Simulation summary

Calculations on a (110) slab of Au1 Cu1 Pd4 (thickness t ≈ 12 Å) with optPBE-vdW yield a calculated bandgap energy of 0.00 eV.
Calculations on the (100) orthorhombic Al1 Ge1 Sc1 surface (Cmcm, #63) (film thickness 3.9 Å) with HSE06 hybrid DFT yield a calculated bandgap energy of 0.00 eV.
With HSEsol, we obtain for a (001) film of MnSi2 (about 15 Å thick) a calculated bandgap energy of 0.00 eV.
With HSEsol, we obtain for the (100) tetragonal Hf1 O6 Sc1 Ta1 surface (P4₂nm, #102) (film thickness 4.8 Å) a calculated bandgap energy of 5.56 eV.
As measured, CuGaS2 (I-42d) has a band gap of 2.43 eV (chalcopyrite). Calculations on chalcopyrite CuGaS₂ (I4̄2d, #122) with M06-HF yield a calculated bandgap energy of 8.16 eV.
With HLE17, we obtain for the (100) surface of KCO2H (Cmcm) (11.7 Å film) a calculated bandgap energy of 5.31 eV.
With HSE06 hybrid DFT, we obtain for NaSO2Br (P21/m) a calculated bandgap energy of 2.56 eV.
With HSE06 hybrid DFT, we obtain for monoclinic C3 Nb2 Ti1 (C2/m, #12) a calculated bandgap energy of 0.00 eV.
Calculations on the (110) monoclinic Nb2 Ta3 W5 surface (P2/m, #10) (film thickness 7.1 Å) with HSE06 hybrid DFT yield a calculated bandgap energy of 0.00 eV.
With HSE12, we obtain for monoclinic Ag3 Cu1 Hg2 Sn2 Te8 (C2, #5) a calculated bandgap energy of 0.52 eV.
With vdW-DF-C09, we obtain for the (110) tetragonal Co3 Mo1 Ti4 surface (P4/mmm, #123) (film thickness 10.7 Å) a calculated bandgap energy of 0.00 eV.
Calculations on the (112̄0) trigonal Al2 In1 surface (P3̄m1, #164) (film thickness 6.0 Å) with r2SCAN meta-GGA yield a calculated bandgap energy of 0.00 eV.
With HSE06 hybrid DFT, we obtain for the (100) tetragonal I1 N3 Rb2 surface (P4/mbm, #127) (film thickness 9.3 Å) a calculated bandgap energy of 4.78 eV.
Calculations on the (101̄0) hexagonal Au1 Ga3 Ge2 La3 surface (P6̄2m, #189) (film thickness 18.9 Å) with vdW-DF2 yield a calculated bandgap energy of 0.00 eV.
Calculations on tetragonal Au1 Pd1 Zr4 (P4/mmm, #123) with r2SCAN+D3(BJ)-ATM yield a calculated bandgap energy of 0.00 eV.
With HISS, we obtain for the (001) orthorhombic Ga2 Mg3 Rh1 surface (Immm, #71) (film thickness 7.7 Å) a calculated bandgap energy of 0.00 eV.
Experimentally, bulk Cd2 Se3 Zn1 (alloy, P63mc) has a band gap of 1.99 eV (295 K, photoluminescence). Calculations on the (010) orthorhombic Cd2 Se3 Zn1 surface (Imm2, #44) (film thickness 18.9 Å) with HSE12 yield a calculated bandgap energy of 2.25 eV.
Calculations on the (110) surface of RhPt4Al5 (P4/m) (14.3 Å film) with r2SCAN meta-GGA yield a calculated bandgap energy of 0.00 eV.
With HSE06 hybrid DFT, we obtain for the (010) monoclinic Cl2 Cs1 surface (C2/m, #12) (film thickness 4.7 Å) a calculated bandgap energy of 3.51 eV.
Calculations on a (001) slab of Au2 Ga5 (thickness ≈ 10 Å, indices referred to the ordered cell, Ag substituted for the outermost Au) with HISS yield a calculated bandgap energy of 0.00 eV.
Calculations on the (001) surface of Rb2ZrCl2I4 (C2/m) (12.8 Å film) with DFT (PBEsol) yield a calculated bandgap energy of 1.98 eV.
With HSE06 hybrid DFT, we obtain for the (100) surface of Sr2Sb (I4/mmm) (7.4 Å film) a calculated bandgap energy of 0.00 eV.
With LAK, we obtain for InCu2Ga (P4/mmm) a calculated bandgap energy of 0.00 eV.
Calculations on Y3Co2Ni (P4/mmm) with r2SCAN meta-GGA yield a calculated bandgap energy of 0.00 eV.
With optPBE-vdW, we obtain for the (101̄0) trigonal Co1 Cu4 Pt1 surface (P3̄m1, #164) (film thickness 9.0 Å) a calculated bandgap energy of 0.00 eV.
With HSE06 hybrid DFT, we obtain for the (110) half-Heusler HfPtPb surface (F4̄3m, #216) (film thickness 6.8 Å) a calculated bandgap energy of 0.00 eV.
Calculations on the (100) tetragonal K1 P2 Rh2 surface (I4/mmm, #139) (film thickness 7.8 Å) with WC yield a calculated bandgap energy of 0.00 eV.
With SOGGA, we obtain for the (110) surface of Pd2AuCu3 (P4/mmm) (6.4 Å film) a calculated bandgap energy of 0.00 eV.
With HSE06 hybrid DFT, we obtain for the (001) orthorhombic Pb1 Se2 Sn1 surface (Cmmm, #65) (film thickness 15.1 Å) a calculated bandgap energy of 0.68 eV.
Calculations on hexagonal Ag1 In1 Sr1 (P6̄2m, #189) with r2SCAN+SOC yield a calculated bandgap energy of 0.00 eV.
With vdW-DF-C09, we obtain for tetragonal As2 O2 Sr2 Zn3 (I4/mmm, #139) a calculated bandgap energy of 0.66 eV.
Calculations on hexagonal Al1 In1 Mn6 Sn4 Zr1 (P6̄m2, #187) with PBEsol+DMFT yield a calculated bandgap energy of 0.00 eV.